Computed values

According to hybrid DFT (HSE06), Hf2VCN2 in No. 8 (at the lattice parameters of Nb2VCN2) has a calculated energy gap of 0.00 eV.
At the DFT (LDA) level, AgAuCuNbTe4 in No. 16 shows a calculated energy gap of 0.77 eV.
At the r2SCAN50 level, Ba3Sc2Cu2O5S2 in I4/mmm (-0.75% uniaxial strain along [001]) shows a calculated energy gap of 5.90 eV. Measurements on unstrained Ba3Sc2Cu2O5S2 (I4/mmm) find a band gap of 3.27 eV (powder, diffuse reflectance).
At the HLE16 level, MgSnN2 in I-42d (+2% uniaxial strain along [100], other dimensions held) shows a calculated energy gap of 1.73 eV. Measurements on unstrained MgSnN2 (alloy, Fm-3m) find a band gap of 2.3 eV.
At the hybrid DFT (HSE06) level, CsRb3Sr2Ca2As4 in No. 42 (1 GPa) shows a calculated energy gap of 1.86 eV.
At the revPBE0 level, monoclinic AlNbO4 in C2/m shows a calculated energy gap of 5.91 eV.
At the DFT (PBEsol) level, RuSi in Immm shows a calculated energy gap of 0.00 eV. In the lab, RuSi (P213) shows a band gap of 0.26 eV (electrical transport).
According to DD-RSH-CAM, Ag3TaSSe3 in No. 160 ((0001) biaxial strain, ε = -1.5%) has a calculated energy gap of 3.21 eV.
At the hybrid DFT (HSE06) level, B4PAsSb2 in Amm2 (+1.5% biaxial strain in the (010) plane) shows a calculated energy gap of 1.24 eV.
At the hybrid DFT (HSE06) level, Zn2SnSiSb3P in No. 1 shows a calculated energy gap of 0.89 eV.
According to hybrid DFT (HSE06), ordered In0.125Al0.875N in No. 156 has a calculated energy gap of 2.61 eV.
At the DD-PBE0 level, MgTe in Fm-3m shows a calculated energy gap of 0.96 eV. In experiments on MgTe (phase not stated), the band gap is 3.5 eV (approximate).